DFT results

According to Stillinger-Weber (force field), ZnHgSTe (space group Pmm2, #25) (ε_biax = +1.6% in the (001) plane, all other strains zero) (remark: without LO-TO splitting) has a top optical phonon of 406 cm-1.

According to GLLB-SC, a sheet of WSSe (+1% uniaxial strain along a shortest lattice vector) has a mean electron mass of 0.30 m_e.

At the GGA-PBEsol level, VHfN2F2 (space group Pm, #6) (shear strain of +0.75% between the [100] and [010] directions) shows a density of states within about 0.2 eV of the Fermi level of 0.421 states/eV per atom, a spin polarisation near the Fermi level of 99.91 %, a largest spin moment on one atom of 0.764 μB, an energy relative to the unstrained cell of -0.160 meV/atom and a shear stress of -0.529 GPa.

At the PW91 level, PbCuZr (space group P63/mmc, #194) shows a density of states within about 0.2 eV of the Fermi level of 0.399 states/eV per atom.

According to HSE06@PBE, Na2Sn2O3 (space group R-3m) has a calculated smallest direct gap of 2.170 eV.

At the GGA-PBEsol level, β-LiAl (space group Fd-3m) (remark: without LO-TO splitting) shows a top optical phonon of 370 cm-1.

When GeSb4Te7 (P-3m1) is measured, a = 4.21, c = 23.65 Å (hexagonal) and the density is 6.503 g/cm³ (trigonal, calculated from lattice parameters). According to rev-vdW-DF2, hexagonal GST-147 has a lattice constant a of 4.304 Å, a lattice constant c of 23.65 Å, a density of 6.359 g/cm³, a mean distance to the nearest neighbour of 3.033 Å, a shortest distance from Sb to its first shell of neighbours of 3.023 Å and a longest distance from Sb to its first shell of neighbours of 3.192 Å.

According to PET-MAD-S 1.6 (machine-learned potential), GaCuSTe (space group R3m, #160) (+2% uniaxial deformation along [0001], cell otherwise fixed) has an energy relative to the unstrained cell of 2.758 meV/atom and a uniaxial stress, positive in tension of 1.833 GPa.

At the GGA-PBE level, Ca2ZnN2 (space group I4/mmm) (-1.2% uniaxial strain along [110]) (remark: without LO-TO splitting) shows a top optical phonon of 655 cm-1.

At the GGA-PBEsol level, inverse Heusler NiMn2Si (remark: not the ground state) shows a volume of 11.0 Å³/atom.

According to DFT-LDA, Al3GaO6 (space group R3, #146) (remark: without LO-TO splitting) has a top optical phonon of 736 cm-1.

According to GGA-PBE, a 2D sheet of boron antimonide (in-plane strain: +2.4%, biaxial) has a mean distance to the nearest neighbour of 2.205 Å, a height between the outermost atoms of 0.000 Å, a shortest distance from B to its first shell of neighbours of 2.205 Å and a longest distance from B to its first shell of neighbours of 2.205 Å.

According to r²SCAN, Mg2GeSiN4 (space group Pc, #7) (under an applied pressure of 2.5 GPa) has a volume of 11.0 Å³/atom.

According to GGA-PBEsol, AlInPSb (space group Pmm2, #25) has a volume of 27.0 Å³/atom.

At the r²SCAN level, PtPdGeSi (space group P21/m) shows a lattice constant a of 5.661 Å, a lattice constant b of 3.605 Å, a lattice constant c of 6.142 Å, a density of 10.65 g/cm³, a mean distance to the nearest neighbour of 2.450 Å and a β of the conventional cell of 90.06 °.

At the r²SCAN level, PbNbSi2Ge4 (space group Pm, #6) (remark: doubtful: it includes the strain energy of another functional's geometry) shows an energy of formation of 0.23 eV/atom.

At the DFT-LDA level, ZrSnSe4 (space group P2/m) shows a volume of 24.3 Å³/atom.

At the r²SCAN level, Ti3HfO8 (space group Immm, #71) (+1.2% (001) biaxial strain) shows a lattice constant a of 6.127 Å, a lattice constant b of 6.639 Å, a lattice constant c of 6.583 Å, a density of 5.582 g/cm³, a mean distance to the nearest neighbour of 1.977 Å and a shortest distance from Ti to its first shell of neighbours of 1.966 Å.

According to GGA-PBEsol, Zr5HfN6 (space group C2/m, #12) has a lattice constant a of 16.70 Å, a lattice constant b of 3.211 Å, a lattice constant c of 5.565 Å, a density of 8.479 g/cm³, a mean distance to the nearest neighbour of 2.257 Å and a β of the conventional cell of 109.4 °.

According to DFT-LDA, TiWSe3Te (space group P3m1, #156) has a density of states within about 0.2 eV of the Fermi level of 0.317 states/eV per atom.

At the r2SCAN+D3(BJ) level, W3NbS7Se (space group P3m1, #156) (under uniaxial strain of -0.8% in the [11-20] direction) shows a lattice constant a of 3.222 Å, a lattice constant c of 24.81 Å, a density of 7.093 g/cm³, a mean distance to the nearest neighbour of 2.427 Å, a shortest distance from S to its first shell of neighbours of 2.403 Å and a longest distance from S to its first shell of neighbours of 2.447 Å.

Measurements on NdOCl (P4/nmm) find a volume of 18.25 Å³/atom (diffraction). According to GGA-PBEsol, neodymium oxychloride (space group Cmme, #67) has a volume of 17.6 Å³/atom.

According to GGA-PBEsol, Tl3AsS3 (space group R3m, #160) (shear strain of +2.25% between the [0001] and [11-20] directions) has a mean electron mass of 0.31 m_e.

At the GGA-PBE level, GaAlAs2 (space group P3m1) (at 2 GPa) shows a mean electron mass of 0.07 m_e.